Task: estimate the PBEsol result for the (111) surface of Sr2FeH6 [Fm-3m] (12.9 Å film) (remark: doubtful).
Answer: ionization potential 2.4 eV

Task: estimate the PBEsol result for the (100) surface of YSc2InN4 [I-4m2] (4.6 Å film).
Answer: electron affinity 2.6 eV

When MoB2 (P6/mmm) is measured, the volume is 8.36 Å³/atom (diffraction).
Q: What does PBEsol give for α-MoB2 [P6/mmm]?
A: The volume is 9 Å³/atom.

Q: What does PBEsol give for a neutral O monovacancy (V_O) (next to 1 Nb and 2 Ti) in orthorhombic HfNbTi2O8 [Pmmm, no. 47] (36-atom simulation cell)?
A: The density of states within about 0.4 eV of the Fermi level is 0.294 states/eV per atom.